V₂Si₂O₉ (space group P3m1, trigonal), Vac_O× center, under oxygen-rich conditions / r²SCAN / formation energy 2.09 eV
zirconium molybdenum phosphide ZrMoP (space group P-62m, hexagonal), (11-21) facet / RPBE (remark: on the ZrP side of (11−21), nearest to Mo and Zr) / dissociation barrier of adsorbed N₂ (RPBE) 0.76 eV / DFT-RPBE transition state energy for dissociative chemisorption of N₂ -0.58 eV
ZrOs2 (space group Fd-3m), no spin / r²SCAN / calculated E_gap 0.00 eV; vs observed: ZrOs2 (P63/mmc): band gap 0 eV (a metal, no gap)
lead titanium tin oxide PbTi₂SnO₆ (space group P-1, triclinic) / HSE / calculated minimum direct band gap 2.74 eV
scandium iridium arsenide ScIrAs (space group P4/nmm, tetragonal) / r2SCAN+rVV10 / mean atomic volume 17.8 Å³/atom
YNiCu intermetallic (space group Imm2, orthorhombic) / r²SCAN / net magnetization 0.00 μB/atom
LuCoNi intermetallic (space group Imma, orthorhombic) / r²SCAN / calculated E_gap 0.00 eV
Ti3Hg2C2 (space group R-3m) / r²SCAN / calculated E_gap 0.00 eV
HfO2: the (−111) surface of monoclinic HfO2 with 1 N and 3 H added, and 2 O removed, structure b3605b / PBEsol / ΔE vs. initial structure -2.17 eV
Al2TeSe (space group P-3m1) / HSE06+D3 / calculated E_gap 1.48 eV
potassium erbium telluride KErTe₂ (space group R-3m, rhombohedral) / r2SCAN+rVV10 (remark: 4f levels left out) / calculated E_gap 1.58 eV
BaLuPt₂ intermetallic (space group P2₁/m, monoclinic) / r²SCAN / formation enthalpy -1.09 eV/atom